First-principles data

With LDA, we obtain for intermetallic AgAl (space group #164) a volume per atom of 15.8 Å³ per atom. As measured, AgAl (R-3m) has a volume of 17.18 Å³/atom (diffraction).

Calculations on ZnAl2S4 (space group Fd-3m) with HSE06@PBE yield a calculated bandgap of 3.42 eV. In experiments on it, the band gap is 3.5 eV (single crystal, 300 K, optical absorption edge).

Calculations on cesium oxide (CsO) (space group #71) (+2.4% biaxial strain in the (001) plane, other dimensions held) with PBEsol yield a total energy per atom referenced to zero strain of 4.301 meV atom⁻¹ and an average in-plane stress (tensile positive) of 1.259 GPa.

With PBEsol, we obtain for scandium aluminum nitride (ScAlN$_{2}$) (space group #156) (-4.5% biaxial strain in the (0001) plane) a calculated bandgap of 2.78 eV.

With PBEsol, we obtain for ε-ZrH$_{2}$ (space group #139) (-2.4% uniaxial strain along [100]) a c-axis lattice parameter of 4.417 Å, a mass density of 5.806 g cm⁻³, an average distance from each atom to its closest neighbor of 2.050 Å, a shortest H nearest-neighbour distance of 2.050 Å, a distance from hydrogen to the furthest atom in its first coordination sphere of 2.244 Å and an average Poisson strain of 1.011 %. Experiment gives unstrained ZrH2 (I4/mmm) a = 3.506, c = 4.455 Å (diffraction) and a density of 5.6 g/cm³ (298 K).

Calculations on zirconium niobium nitride (ZrNbN) (space group #156) with r2SCAN yield a direction-averaged ρλ of 25.95 10⁻¹⁶ Ω m², an ab-plane ρ × λ of 28.95 10⁻¹⁶ Ω m², a ρ$_{0}$ × λ (∥ c) of 21.48 10⁻¹⁶ Ω m², a polycrystalline Poisson's ratio ν (Hill average) of 0.283, an isotropic aggregate V$_{P}$ of 6.936 km/s and a transverse elastic wave velocity in the polycrystal of 3.816 km/s.

With LAK, we obtain for GeSi$_{3}$ (space group #115) (+4.5% shear strain between [110] and [001]) a total energy per atom referenced to zero strain of 11.15 meV atom⁻¹ and a τ$_{shear}$ of 3.744 GPa.

Calculations on D022 TiAl3 (space group I4/mmm) with RPBE yield a volume per atom of 16.1 Å³ per atom.

With PBEsol, we obtain for 3C-Ag (+1.5% biaxial strain in the (001) plane) a mass density of 10.68 g cm⁻³, an average distance from each atom to its closest neighbor of 2.856 Å, a shortest Ag nearest-neighbour distance of 2.856 Å, a distance from silver to the furthest atom in its first coordination sphere of 2.910 Å and an out-of-plane strain normal to (001) of -2.247 %. When unstrained Ag (Fm-3m) is measured, the density is 10.5 g/cm³ (bulk).

With PBEsol, we obtain for tantalum tungsten nitride (TaW$_{2}$N$_{3}$) (space group #189) (remark: without LO-TO splitting) a top zone-centre optical mode of 591 cm^-1.

With PBEsol, we obtain for B19 MoPt a volume per atom of 14.9 Å³ per atom.

Calculations on thallium bismuth selenide (TlBiSe$_{2}$) (space group #166) (on the lattice of TlBiS2) with LDA yield a calculated bandgap of 0.00 eV.

Calculations on HfSiC$_{2}$ (space group #160) with PET-OMat-S (machine-learned potential) (remark: doubtful: the cell is unstable against strain in DFT) yield a single-crystal elastic constant C44 of 20.20 GPa and a polycrystalline Poisson's ratio ν (Hill average) of 0.350.

With mBJ, we obtain for wurtzite GaN (space group #186) (-0.75% biaxial strain in the (0001) plane) a calculated min. direct gap of 3.142 eV. As measured, unstrained GaN (P63mc) has a band gap of 3.5 eV (bulk).

Calculations on intermetallic CsK$_{2}$Bi (space group #225) with WC yield a volume per atom of 41.3 Å³ per atom.

With PET-OMAD-S (machine-learned potential), we obtain for rock-salt ZnTe (space group Fm-3m) a volume per atom of 22.7 Å³ per atom. Experimentally, ZnTe (F-43m) has a volume of 28.08 Å³/atom (diffraction).